First-principles data

We ran MACE-MPA-0 (machine-learned potential) on trigonal Co$_7$MgO$_8$ (space group P3m1, trigonal) (remark: not the ground state) and found that its volume per atom is 12.4 Å^3/atom.

We ran PBEsol on Heusler Co$_2$MnSi (space group Fm$\bar{3}$m, cubic) (at 2.5 GPa) and found that its volume per atom is 10.6 Å^3/atom. Measurements on Co2MnSi (Fm-3m) at ambient pressure find a volume of 11.09 Å³/atom (diffraction).

When monoclinic ruthenium tetraoxide (space group C2/c, monoclinic) is calculated with PET-OMAD-S+D3(BJ) (machine-learned potential), the volume per atom is 14.9 Å^3/atom.

We ran PET-OMat-S (machine-learned potential) on AgCrS2 (space group R3m) (+2% biaxial strain in the (0001) plane) and found that its volume per atom is 19.0 Å^3/atom. In experiments on unstrained AgCrS2 (R3m), the volume is 17.93 Å³/atom (4 K, diffraction).